compound, symmetry, case, functional, remark, result, observed
α′-NaV2O5, -, -, GGA-PBEsol, -, maximum local spin moment 0.534 Bohr magnetons, -
In8Te3Se3S2, P3m1, "ε_[1-100] = -2.4%, uniaxial", PBE+D3(BJ), -, cell volume per atom 30 Å³ per atom, -
ZrTi2VSi4, Pmmm, at 20 GPa, GGA-PBEsol, -, lattice parameter along the a axis 3.468 Å; unit-cell edge length b 4.058 Å; c-axis lattice parameter 7.441 Å; crystallographic density D_x 5.554 g/cm³; mean nearest-neighbor separation 2.509 Å; shortest Ti nearest-neighbour distance 2.468 Å, -
NdCoIn3, Pnma, -, GGA-PBE, -, formation energy from the elements -0.3 eV per atom, -
Ga2AlPAs2, Imm2, "+1% biaxial strain in (001), no Poisson relaxation", GGA-PBE, doubtful, static ε_r 14, -
InAlO3, Cm, -, GGA-PBEsol, -, formation energy from the elements -2.2 eV per atom, -
ordered GeS0.5Se0.5, Pmn21, "+1.6% biaxial strain in (010), no Poisson relaxation", SCAN, -, calculated electronic band gap 1.3 eV, "unstrained GeS0.5Se0.5 (alloy, Pnma): band gap = 1.28 eV (optical absorption)"
Ge3Si, C2/m, -, r²SCAN, -, cell volume per atom 22 Å³ per atom, -
NiFe, Fmmm, -, optB86b-vdW, -, total magnetic moment per atom 1.6 Bohr magnetons per atom, "NiFe (alloy, Fm-3m): saturation moment per atom = 1.64 μB (magnetic induction)"
In7GaNSb7, Cm, -, GGA-PBEsol, -, formation energy from the elements 0.0 eV per atom, -
YHf2Zr, Pmm2, -, GGA-PBEsol, without LO-TO splitting, ω_max(Γ) 175 cm^-1, -
GeAs2S2Te2, Imm2, -, DFT-LDA, doubtful: it includes the strain energy of another functional's geometry, formation energy from the elements 0.0 eV per atom, -
TiPtSi, F-43m, constrained to the HfPtSi lattice, HSE, -, calculated electronic band gap 1.6 eV, -
wurtzite cuprous chloride, -, -, revPBE, without LO-TO splitting, ω_max(Γ) 229 cm^-1, "CuCl (F-43m): highest zone-centre phonon = 173 cm⁻¹ (single crystal, 80 K, Raman)"
Ga4TeSeS2, P3m1, -0.8% biaxial strain parallel to (0001), DFT-LDA, -, strain energy E_s 1.110 meV/atom; half-trace of the in-plane stress tensor (compression negative) -0.954 GPa, -
FeNiSi4, R-3m, -, MACE-MPA-0 (machine-learned potential), -, formation energy from the elements -0.4 eV per atom, -